Compound  Symmetry  Case  experiment  Theory  Computed smallest direct gap [eV]
defect chalcopyrite HgGa2S4  -  uniaxial [001] strain of +2%  unstrained HgGa2S4 (I-4): smallest direct gap = 2.85 eV (single crystal, 300 K, approximate, onset of direct transitions, Schottky barrier photosensitivity spectrum)  SCAN  2.081
wurtzite AlAs  -  -  AlAs (zinc blende, F-43m): smallest direct gap = 2.9 eV (photoresponse of surface barrier contact)  GW (G0W0 from PBE)  2.564
ordered ZnS0.5Se0.5  P-4m2  -  -  PBEsol  1.554
ZnSiN2  R-3m  at the lattice parameters of ZnGeN2  -  TPSS  2.326
ordered PbS0.5Se0.5  R-3m  uniaxial [0001] strain of +1.5%  unstrained PbS0.5Se0.5 (alloy, Fm-3m): band gap = 0.33 eV (300 K)  PBEsol  0.363
Ga3AlN4  P-43m  -  Ga3AlN4 (alloy, P63mc): band gap = 3.95 eV (film, 106 nm, 300 K, spectroscopic ellipsometry)  GW (G0W0 from PBE)  3.862
TeTiO4  Cmmm  -  -  LAK  1.103
WMoSSe3  P3m1  (0001) plane strained biaxially by -2.25%, remaining dimensions unchanged  -  LDA  1.555
MoSTe  R3m  (0001) biaxial strain, ε = +3%  -  PBE0  2.372
Na2O  Pn-3m  -  -  r2SCAN  1.070
TiSnS4  -  atomically thin sheet, at the lattice parameters of TiSnSe4  -  HSE06  1.513
ZrTiN2O  Cc  (001) plane strained biaxially by -3%, remaining dimensions unchanged  -  HSE06+D3(BJ)-ATM  3.030
4H-ZnS  P63mc  initialized in form 2 of P63mc  band gap = 3.85 eV (4H)  HSE06@PBE  3.184
rutile SnO2  -  uniaxial [100] strain of +1.5%  unstrained SnO2 (P42/mnm): band gap = 3.6 eV (300 K, optical)  HSE06  2.810
MgZnBi4O12  Pm  (001) biaxial strain, ε = -1.6%  -  HSE03  0.750
BaSrZrTiO6  Pmm2  -  -  GW (G0W0 from PBEsol)  4.198